Computed values

| crystal | symmetry | case | theory | remark | computed band gap E_g [eV] | experiment |
|---|---|---|---|---|---|---|
| willemite-II silicon nitride | I-43d, cubic | - | HSE06@PBE | - | 5.5 | Si3N4 (amorphous): band gap = 5.0 eV (stoichiometric) |
| In2SeS | P-6m2, hexagonal | - | GW (G0W0@PBE) | - | 1.0 | - |
| Al4Se3S | P3m1, trigonal | - | PBEsol0 | - | 2.4 | - |
| δ-Ni2Al3 | P-3m1, trigonal | - | SCAN | - | 0.0 | - |
| FeNi3Si2 | P-3m1, trigonal | keeping the PdNi3Si2 lattice | GGA-PBEsol | - | 0.0 | - |
| octalithium plumbate | R-3, rhombohedral | -0.8% [0001] uniaxial strain | GGA-PBEsol | - | 2.6 | - |
| LaLuO3 | P3m1 | - | GW (G0W0@PBE) | doubtful | 5.3 | LaLuO3 (perovskite, Pnma): optical gap = 5.6 eV |
| TiIrO4 | Cmmm, orthorhombic | +5.4% shear, axes [010] and [100] | GGA-PBE | - | 0.0 | - |
| K2NaGaAs2 | Ibam, orthorhombic | - | LDA | - | 0.6 | - |
| Pb2ZrSnO6 | P4mm, tetragonal | - | HSE | - | 3.6 | - |
| BaSr2MgGe2O8 | P-3m1, trigonal | under biaxial strain of -4.5% in the (0001) plane, other dimensions fixed | r²SCANh | - | 5.6 | - |
| Co2Pd3Si10 | I4/mmm, tetragonal | keeping the Co2Ni3Si10 lattice | r²SCAN+rVV10 | - | 0.0 | - |
| GaAl2As3 | I-4m2, tetragonal | keeping the GaAl2P3 lattice | HSE06@PBE | - | 1.9 | - |
| rhombohedral barium titanate | R3m, rhombohedral | under biaxial strain of -1.5% in the (0001) plane | PW91 | - | 2.4 | unstrained BaTiO3 (P4mm): band gap = 3.3 eV |
| Y4Bi3Sb | Pm-3m, cubic | +4.5% shear, axes [110] and [001] | r²SCAN | - | 0.0 | - |
| Li7AgO4 | P-43m, cubic | - | rSCAN | - | 2.9 | - |
| LiZnP | F-43m | - | WC | - | 1.1 | band gap = 2.04 eV (optical measurement at room temperature) |
| WMo3S8 | Pmm2, orthorhombic | under biaxial strain of +0.8% in the (001) plane | LDA | - | 0.7 | - |
| Ta3B2Si | P-3m1 | +1.6% uniaxial strain along [0001] | LDA | - | 0.0 | - |
| HfTaNb2N4 | P4/mmm, tetragonal | - | SCAN | - | 0.0 | - |
| tetradymite-type Sb2SeTe2 | - | - | PBEsol+D3(BJ) | - | 0.0 | band gap = 0.34 eV (296 K, optical transmission) |
| gamma-dicalcium silicate | - | under biaxial strain of +2% in the (100) plane | HSE06@PBE | - | 6.0 | - |
| vanadyl molybdate | P4/n, tetragonal | +2.4% shear, axes [001] and [110] | r²SCAN | - | 0.7 | unstrained VMoO5 (P4/n): band gap = 1.6 eV (photoacoustic spectroscopy) |
| lead sesquioxide | P21/c, monoclinic | - | HSE06@PBE | - | 1.9 | - |